DFT results

1. Cr₂SeS₂ (#15): r2SCAN V/N 18.2 Å³ per atom
2. rubidium indium selenide (#166): HSE06 calculated E_gap 1.96 eV
3. ordered K₀.₅Li₀.₅BeCl₃ (#15), no spin: PBE E_form -1.65 eV atom⁻¹
4. Zr₈O (#225): r2SCAN calculated E_gap 0.00 eV
5. ThNiSn (Pnma): r2SCAN E_form -0.59 eV atom⁻¹
6. Ga₂CrS₄ (#12): r2SCAN+rVV10 D_calc 3.77 g/cm^3, E_hull (compound itself excluded from the hull) 61 meV per atom, cohesive energy (E_coh) 4.00 eV atom⁻¹; vs observed: Ga2CrS4 (spinel, Fd-3m): density = 4.31 g/cm³ (X-ray density)
7. 2H-BaNiO3 (P63/mmc): r2SCAN D_calc 6.13 g/cm^3, cohesive energy (E_coh) 5.00 eV atom⁻¹
8. TbRu₂Ge₂ (#139): PBE V/N 18.0 Å³ per atom; vs observed: volume = 17.55 Å³/atom (diffraction)
9. Mn₃ScN₃ (#63): r2SCAN V/N 11.4 Å³ per atom
10. TiVN (#129): r2SCAN E_form -1.35 eV atom⁻¹
11. Co₇Pt (#42): r2SCAN highest magnetic moment on any atom 1.99 Bohr magnetons, saturation magnetization 1.69 T, magnitude of the spin polarisation of the Fermi-level density of states 66 %, energy by which FM order is favored over the best competing order 130.2 meV per magnetic atom
12. BaAl4S7 (Fmm2): r2SCANh E_form -1.56 eV atom⁻¹